DFT results

MgSn3O4 [Pmm2], at a pressure of 4.5 GPa; r²SCAN; calculated smallest valence-to-conduction band gap at the same k-point: 1.827 eV
1T-PtTe2; r2SCAN+rVV10; K_0: 56 GPa
Cd5ZnS5Se [P2], uniaxial strain ε = -3% along [001]; LDA; electron effective mass m*: 0.09 m₀
ordered W0.5Mo0.5 [R-3m], at a pressure of 3 GPa; SevenNet-l3i5 (machine-learned potential) (remark: doubtful: it relaxed to a cell whose proportions differ from the given one's by over 8%); V/N: 16.2 A^3/atom
In3AsSb2 [Imm2], biaxially strained by +0.75% in the (001) plane; HSE06; calculated smallest valence-to-conduction band gap at the same k-point: 0.236 eV
MgSrO4 [I422]; PBEsol; direction-averaged hole mass m_h (harmonic mean): 1.406 m₀
matlockite-type BaFI [P4/nmm], -2.25% uniaxial strain along [110], other dimensions held; PBE; E_strain: 2.763 meV atom⁻¹; uniaxial stress (tension positive): -1.339 GPa
CuFeV2O7 [C2], +2.4% biaxial strain in the (010) plane; PBEsol; longest Fe–X distance (X = first-shell neighbor): 2.063 Å; perpendicular strain ε_⊥ along the (010) normal: -3.006 %
In7P3Sb4 [R3m]; PET-MAD-S 1.6+D3(BJ) (machine-learned potential); lowest optical phonon frequency at Γ (imaginary shown as negative): 21.87 cm-1
ordered HgSe0.5Te0.5 [P3m1]; PBE+D3(BJ); V/N: 32.8 A^3/atom
TaNbCN [Amm2], relaxed from Pm; PBEsol; V/N: 10.7 A^3/atom
ZnSnSe2 [P-6m2], in the ZnSnS2 lattice; rev-vdW-DF2; near-Fermi-level density of states (DOS, window half-width ≈ 0.2 eV): 0.275 states/eV per atom
Pb2ZrTiO6 [P4mm], +0.75% uniaxial strain along [110]; PBE; V/N: 14.3 A^3/atom
TiO2 [Pnma], biaxially strained by +3% in the (001) plane; GFN1-xTB (tight binding) (remark: doubtful: it relaxed to a cell whose proportions differ from the given one's by over 8%); V/N: 14.9 A^3/atom; vs expt.: unstrained TiO2 (P42/mnm): volume 10.39 Å³/atom (300 K, diffraction)
cubic CsGeI3 [Pm-3m]; PBE0; calculated VBM–CBM gap: 1.58 eV; vs expt.: CsGeI3 (phase not stated): band gap 1.6 eV (approximate value)
C14 MgZn2; LDA (remark: doubtful: it includes the strain energy of another functional's geometry); E_f: -0.12 eV atom⁻¹; vs expt.: formation enthalpy -32.7 kJ/mol (298 K, tin solution calorimetry)
GeS2O6 [P21/c], in the GeSe2O6 lattice; PBE+D3(BJ); calculated smallest valence-to-conduction band gap at the same k-point: 2.580 eV
Ti3MoSi3Ge [Pmm2]; r²SCAN; near-Fermi-level density of states (DOS, window half-width ≈ 0.2 eV): 0.496 states/eV per atom
ordered Cd0.25Mg0.75S0.875Se0.125 [Cm]; PBEsol; theoretical density: 2.974 g cm⁻³; average distance from each atom to its closest neighbor: 2.463 Å; length of lattice vector a: 27.10 Å; cell parameter along the b axis: 4.075 Å; cell length c: 7.058 Å; β (conventional cell): 105.1 °
CuGaI4 [I-4], biaxially strained by +2.25% in the (001) plane; PET-OMAD-S (machine-learned potential); V/N: 36.1 A^3/atom; vs expt.: unstrained CuGaI4 (I-4): volume 35.91 Å³/atom (diffraction)
ordered Ba0.5Sr0.5Ga2Te4 [C2]; r2SCAN+D3(BJ); electron effective mass m*: 0.20 m₀
Ga3Sb2As [P3m1], +1.5% biaxial strain in the (0001) plane, other dimensions held; PBE; near-Fermi-level density of states (DOS, window half-width ≈ 0.2 eV): 0.038 states/eV per atom
Al2Ru [Fm-3m]; PBEsol; V/N: 16.4 A^3/atom
ordered Hf0.25Zr0.75S2 [Pmm2]; HSE06@PBE; calculated smallest valence-to-conduction band gap at the same k-point: 1.989 eV